Computed values

hybrid DFT (HSE06) run on Ba3Mg2Cu2As4 [P-3m1, no. 164] finished: cell volume per atom = 26.0 Å³ per atom
MACE-MPA-0 (machine-learned potential) run on Rb (rubidium) [I4/mmm, no. 139] (remark: doubtful) finished: cell volume per atom = 88.4 Å³ per atom [lab value: Rb (Im-3m): volume = 88.70 Å³/atom (90 K, diffraction)]
PBEsol+D3 run on Mg5ZnO6 [P-3m1, no. 164], at p = 20 GPa finished: cell volume per atom = 8.5 Å³ per atom
DFT-PBEsol run on VIr2Rh [P4/mmm] finished: cell volume per atom = 13.5 Å³ per atom
r²SCAN+SOC run on Ag2ZnSiS2TeSe [Cm, no. 8] finished: cell volume per atom = 23.7 Å³ per atom
r²SCAN+SOC run on M'-type yttrium tantalate, (010) biaxial strain, ε = -0.5% finished: cell volume per atom = 12.2 Å³ per atom [lab value: unstrained YTaO4 (P2/c): volume = 12.25 Å³/atom (diffraction)]
DFT (r2SCAN) run on Si3P4 [P31c] finished: cell volume per atom = 20.5 Å³ per atom
DFT (r2SCAN) run on In4AsBi3 [P-43m, no. 215] finished: cell volume per atom = 35.8 Å³ per atom
MACE-MPA-0 (machine-learned potential) run on Mg2HfGe3O10 [Cm, no. 8] finished: cell volume per atom = 11.7 Å³ per atom
r²SCAN+rVV10 run on MgPb5ZnTe7 [R3m, no. 160] finished: cell volume per atom = 40.2 Å³ per atom
DFT (r2SCAN) run on V4Mn5Os [Cmmm, no. 65] (remark: doubtful) finished: cell volume per atom = 13.9 Å³ per atom
r²SCAN+SOC run on InSn [P4/mmm, no. 123], uniaxial strain ∥ [100]: -2% (remark: doubtful: the k-mesh, or the interpolation on it, may be too coarse) finished: cell volume per atom = 26.6 Å³ per atom
vdW-DF-cx run on NbAu2 [P6/mmm, no. 191], at p = 12 GPa finished: cell volume per atom = 16.1 Å³ per atom [lab value: NbAu2 (P6/mmm) at ambient pressure: volume = 16.89 Å³/atom (diffraction)]
hybrid DFT (HSE06) run on BaAu2TiTe4 [I222, no. 23] finished: cell volume per atom = 34.1 Å³ per atom
rVV10 run on Pb2Se3 [R-3m, no. 166] finished: cell volume per atom = 28.9 Å³ per atom
hybrid DFT (HSE06) run on In2Ga2Sb3As [C2] finished: cell volume per atom = 30.2 Å³ per atom
HSE12s run on TaNiAs [P63/mmc] finished: cell volume per atom = 14.2 Å³ per atom
DFT-PBEsol run on Ga5AlP4Sb2 [Pmm2], -1.5% biaxial strain in the (001) plane finished: cell volume per atom = 22.3 Å³ per atom
r²SCAN+rVV10 run on BiSbO4 (bismuth antimonate) [I4_1/a, no. 88] finished: cell volume per atom = 13.5 Å³ per atom [lab value: BiSbO4 (C2/c): volume = 12.86 Å³/atom (293 K, diffraction)]
DFT (r2SCAN) run on CrMo3Ru2 [R-3m, no. 166] finished: cell volume per atom = 14.6 Å³ per atom
SOGGA run on wurtzite gallium arsenide [P6_3mc, no. 186] finished: cell volume per atom = 22.4 Å³ per atom [lab value: GaAs (F-43m): volume = 22.59 Å³/atom (diffraction)]
DFT-PBEsol run on 2H-aluminum nitride, uniaxial strain ∥ [0001]: -0.5% finished: cell volume per atom = 10.4 Å³ per atom [lab value: unstrained AlN (P63mc): volume = 10.43 Å³/atom (diffraction)]
HISS+SOC run on Lu2AsBi [R-3m, no. 166] finished: cell volume per atom = 26.1 Å³ per atom
PET-MAD-S 1.6 (machine-learned potential) run on Cd2SbI [I-42d] finished: cell volume per atom = 37.9 Å³ per atom
HISS run on NbPtZn [P-6m2] finished: cell volume per atom = 15.2 Å³ per atom
DFT (LDA) run on ZrOHI [R-3m, no. 166], at p = 4 GPa finished: cell volume per atom = 14.3 Å³ per atom
PET-MAD-S 1.6+D3(BJ) (machine-learned potential) run on Ag2ZrCl6 [R-3, no. 148], (0001) biaxial strain, ε = +1% finished: cell volume per atom = 24.7 Å³ per atom
SevenNet-0 (machine-learned potential) run on Si4CGe3 [Amm2, no. 38], at p = 9 GPa (remark: doubtful: it relaxed to a cell whose proportions differ from the given one's by over 8%) finished: cell volume per atom = 16.9 Å³ per atom
DFT-PBEsol run on L12 TiPt3 [Pm-3m, no. 221] finished: cell volume per atom = 14.8 Å³ per atom [lab value: volume = 14.80 Å³/atom (diffraction)]
hybrid DFT (HSE06) run on BiAuF6 [Fm-3m, no. 225] finished: cell volume per atom = 20.2 Å³ per atom
DFT (LDA) run on Co3Ni [Pm-3m, no. 221], at p = 3 GPa finished: cell volume per atom = 9.9 Å³ per atom
DFT (r2SCAN) run on CaAgBi [F-43m, no. 216] finished: cell volume per atom = 27.8 Å³ per atom